ThCr2Si2-type LaPd2As2
functional: r²SCAN+SOC
remark: doubtful: it includes the strain energy of another functional's geometry
formation enthalpy: -1.00 eV atom⁻¹

hcp rhenium [P6_3/mmc, hexagonal]
functional: DFT-PBEsol
cell volume per atom: 14.6 Å³/atom
experiment: volume 14.71 Å³/atom (diffraction)

YScN2 [P3m1, trigonal]
functional: DFT-PBEsol
hole effective mass (harmonic mean over directions): 0.445 mₑ
G_VRH: 50.80 GPa
modulus of elasticity (Hill average): 136.1 GPa
elastic stiffness c11: 193.8 GPa
elastic stiffness c12: 149.9 GPa

BaCu2Se2 [I4/mmm, tetragonal]
functional: MACE-MPA-0 (machine-learned potential)
cell volume per atom: 22.4 Å³/atom
experiment: volume 21.52 Å³/atom (diffraction)

AgAl3 [I4/mmm]
functional: AM05
cell volume per atom: 16.4 Å³/atom

RbLaO2 [R-3m, rhombohedral], under 7.5 GPa pressure
functional: DFT-PBEsol
lowest Γ-point phonon frequency excluding acoustic modes (imaginary reported as negative): 80.44 cm-1
lattice thermal conductivity at 300 K, averaged over x, y and z: 7.079 W m-1 K-1
κ_L perpendicular to c at 300 K: 8.266 W m-1 K-1
phonon thermal conductivity along the c-axis at 300 K: 4.705 W m-1 K-1
direction-averaged lattice contribution to the thermal conductivity at 300 K with every element isotopically pure: 7.122 W m-1 K-1

tungsten [Im-3m, cubic], -3% (001) biaxial strain, out-of-plane dimension fixed
functional: PET-OMAD-S (machine-learned potential)
total energy per atom referenced to zero strain: 63.05 meV per atom
average in-plane stress (σ_xx + σ_yy)/2 (tensile > 0): -23.07 GPa

ordered K0.25Na0.75F [Pm-3m, cubic]
functional: DFT-PBE
cell volume per atom: 15.2 Å³/atom

zinc blende cadmium telluride [F-43m, cubic], uniaxially strained by -1.5% along [001]
functional: PBE0@PBE
computed direct gap E_g,dir: 2.124 eV
experiment: unstrained CdTe (zincblende, F-43m): band gap 1.43 eV (298 K)

LaAl2Ge2 [P-3m1, trigonal], uniaxially strained by -2% along [0001]
functional: DFT-PBEsol
intrinsic resistivity at 300 K: 21.5 μΩ-cm

Li4HI3 [Pm-3m, cubic]
functional: PET-OMAD-S (machine-learned potential)
bulk elastic modulus: 23 GPa

antifluorite magnesium silicide, -1% (110) biaxial strain
functional: DFT (r2SCAN)
D_calc: 2.043 g/cm³
mean distance to the closest neighbouring atom: 2.715 angstrom
minimum distance from Mg to its nearest neighbors: 2.715 angstrom
longest center-to-vertex distance in the Mg coordination polyhedron: 2.736 angstrom
ε_zz (z normal to the (110) plane): 0.395 %
experiment: unstrained Mg2Si (Fm-3m): density 2 g/cm³ (300 K, X-ray)

B2 ScRu
functional: DFT-PBEsol
Debye temperature Θ_D from the average sound velocity: 363.6 K

C15 LaRh2 [Fd-3m, cubic], in the LaPt2 lattice
functional: DFT (r2SCAN)
intrinsic resistivity at 300 K: 34.4 μΩ-cm

NaLi2F3 [Immm, orthorhombic]
functional: PW91
remark: doubtful: it includes the strain energy of another functional's geometry
alloy formation enthalpy from the Fm-3m parent compounds LiF and NaF: 44.14 meV per atom

InBN2 [P-4m2]
functional: PET-OMat-S (machine-learned potential)
remark: without LO-TO splitting
highest phonon wavenumber at q = 0 (without LO–TO splitting): 869 cm-1

AuAg2Sn [P3m1, trigonal]
functional: RPBE
remark: doubtful
avg. Fermi velocity v_F: 11.34 10⁵ m/s

Pd2CuSb [P3m1, trigonal]
functional: DFT (LDA)
density of states N(E) averaged over approximately E_F ± 0.2 eV: 0.444 states/eV per atom
avg. Fermi velocity v_F: 5.417 10⁵ m/s

NaSnP [P6_3mc, hexagonal]
functional: DFT-PBEsol
cell volume per atom: 25.1 Å³/atom

fcc calcium [Fm-3m, cubic]
functional: revPBE
cell volume per atom: 41.9 Å³/atom
experiment: volume 43.93 Å³/atom (298 K, diffraction)

LaIrSi3 [I4mm, tetragonal]
functional: AM05
formation enthalpy: -0.93 eV atom⁻¹

TaMo3N4 [P-6m2, hexagonal]
functional: DFT-PBEsol
remark: without LO-TO splitting
highest phonon wavenumber at q = 0 (without LO–TO splitting): 634 cm-1

dolomite CaMgC2O6 [R-3, rhombohedral], -1% (0001) biaxial strain
functional: DFT-PBEsol
remark: doubtful
hole effective mass (harmonic mean over directions): 3.901 mₑ

Sc3Rh2Au [P-3m1, trigonal]
functional: DFT-PBEsol
density of states N(E) averaged over approximately E_F ± 0.4 eV: 0.635 states/eV per atom
G_VRH: 40.65 GPa
modulus of elasticity (Hill average): 111.1 GPa
frequency of the highest optical mode at Γ in the computed cell: 254.4 cm-1
alloy formation enthalpy from the Pm-3m parent compounds ScRh and ScAu: 53.7 meV per atom
isotropic Poisson ratio (VRH): 0.366